With PBEsol, we obtain for the (10-10) In2AlAs3 surface (space group P6_3mc) (7.3 Å thick film) an E_vac − E_CBM of 4.01 eV.

Calculations on the (100) surface of SrMgZn2F8 (space group Cmmm) (10.1 Å film) with HISS yield an E_vac − E_CBM of 3.59 eV.

Calculations on the (110) Zn3S2Se surface (space group Cmc2_1) (7.6 Å thick film) with PBEsol+D3(BJ) yield an E_vac − E_CBM of 3.69 eV.

Calculations on the (11-20) SrHSBr surface (space group P6_3mc) (7.0 Å thick film) with HSE06 yield an E_vac − E_CBM of 1.80 eV.

Calculations on the (010) YCuO3 surface (space group Pbcm) (18.2 Å thick film) with PBEsol yield an E_vac − E_CBM of 4.95 eV.

With PBEsol, we obtain for the (100) Rh2O3(II)-type Ga2O3 surface (7.4 Å thick film) an E_vac − E_CBM of 4.13 eV. When Ga2O3 (C2/m) is measured, the electron affinity is 4 eV (single crystal, (100) face, photoemission spectroscopy).

Calculations on the (101) RaFAt surface (space group P4/nmm) (8.3 Å thick film) with PBEsol yield an E_vac − E_CBM of 1.50 eV.

With LDA, we obtain for the (010) surface of InGa3AlP5 (space group Cm) (7.8 Å film) an E_vac − E_CBM of 4.32 eV.

Calculations on the (100) surface of Pb4Se3Te (space group Imm2) (15.5 Å film) with rMS-RPBEl yield an E_vac − E_CBM of 3.72 eV.

Calculations on the (110) surface of Li2O (space group Fm-3m) (14.6 Å film) with SCAN yield an E_vac − E_CBM of 1.18 eV.

Calculations on the (010) surface of Sc2S3 (space group Fddd) (5.1 Å film) with PBEsol yield an E_vac − E_CBM of 4.16 eV.

With HSE06, we obtain for the (001) EuMoO4 surface (space group I4_1/a) (5.8 Å thick film) an E_vac − E_CBM of 3.24 eV.

Calculations on a two-dimensional structure of InSb2S4F with EV93 yield an E_vac − E_CBM of 3.58 eV.

With revTPSS, we obtain for a two-dimensional structure of CrAlSe3 (space group P2_1/m) (1L) an E_vac − E_CBM of 4.69 eV.

With PBEsol, we obtain for the (11-20) surface of CaAuP (space group P63/mmc) (4.2 Å film) an E_vac − E_CBM of 3.37 eV.

With PBEsol, we obtain for the (001) trirutile NiTa2O6 surface (9.0 Å thick film) an E_vac − E_CBM of 5.99 eV.